Computed values

| formula | symmetry | system | method | remark | maximum zone-center phonon frequency (no LO-TO splitting) [cm^-1] | experiment |
|---|---|---|---|---|---|---|
| NbRh3Cd2 | P4/mmm | - | GGA-PBEsol | without LO-TO splitting | 215 | - |
| MgYAu4 | F-43m | - | HSE06 hybrid DFT | without LO-TO splitting | 214 | - |
| Ca2Sc3GaTe8 | Pm | - | PET-OMat-S (machine-learned potential) | without LO-TO splitting | 253 | - |
| In4SnSb | P4/mmm | - | GGA-PBEsol | without LO-TO splitting | 98 | - |
| Fr2MoOI5 | I4mm | - | GGA-PBEsol | not the ground state; without LO-TO splitting | 963 | - |
| CdPbGeO4 | Pmc21 | +1.6% biaxial (100) strain at constant perpendicular cell length | r2SCAN meta-GGA | without LO-TO splitting | 526 | - |
| PtN2O2 | R-3m | - | rev-vdW-DF2 | without LO-TO splitting | 2339 | - |
| yttrium indium oxide | Pnma | +1.6% (010) biaxial strain | GGA-PBEsol | without LO-TO splitting | 582 | unstrained YInO3 (P63cm): highest zone-centre phonon = 611 cm⁻¹ (powder, 295 K, Raman) |
| tin(IV) sulfide | R-3m | -1.6% (0001) biaxial strain | r2SCAN+D3(BJ) | without LO-TO splitting | 374 | unstrained SnS2 (P-3m1): highest zone-centre phonon = 339 cm⁻¹ (single crystal, room-temperature far-infrared reflectivity) |
| ordered Hf0.5Zr1.5Pt | P4mm | - | PET-OMat-S (machine-learned potential) | without LO-TO splitting | 222 | - |
| AlSiCN | P3m1 | -2.4% (0001) biaxial strain | DFT-LDA | without LO-TO splitting | 858 | - |
| Sr6TiO8 | Fm-3m | - | r2SCAN meta-GGA | without LO-TO splitting | 549 | - |
| ferroelectric LiNbO3 | R3c | - | GGA-PBEsol | without LO-TO splitting | 877 | LiNbO3 (R-3): highest zone-centre phonon = 738 cm⁻¹ (powder, Raman scattering) |
| Zr3Zn2In | P4/mmm | - | MACE-MPA-0 (machine-learned potential) | without LO-TO splitting | 176 | - |
| aluminium arsenate | P21 | lattice fixed to that of AlPO4 | GGA-PBEsol | without LO-TO splitting | 1086 | - |
| BaCaLa2O5 | Immm | - | GGA-PBEsol | without LO-TO splitting | 688 | - |
| ordered InAs0.75Sb0.25 | Amm2 | - | r2SCAN meta-GGA | without LO-TO splitting | 212 | - |
| Cs2KMoBrF5 | I4mm | +3% biaxial (001) strain at constant perpendicular cell length | r2SCAN meta-GGA | without LO-TO splitting | 468 | - |
| Ca3AlO | Pm-3m | +0.5% uniaxial strain along [110] | MACE-MPA-0 (machine-learned potential) | without LO-TO splitting | 263 | - |
| AlPbTe3 | P-31m | - | r2SCAN+rVV10 | without LO-TO splitting | 249 | - |
| YCo2Sn | I4/mmm | lattice fixed to that of YRh2Sn | GGA-PBEsol | without LO-TO splitting | 202 | - |
| BaIrPdO6 | P312 | -2.4% biaxial (0001) strain at constant perpendicular cell length | MACE-MPA-0 (machine-learned potential) | without LO-TO splitting | 635 | - |
| GaIn4P2As3 | I-4m2 | - | GFN1-xTB (tight binding) | without LO-TO splitting | 350 | - |
| Hg4CdSe2Te3 | Imm2 | +1% (010) biaxial strain | Stillinger-Weber (force field) | without LO-TO splitting | 227 | - |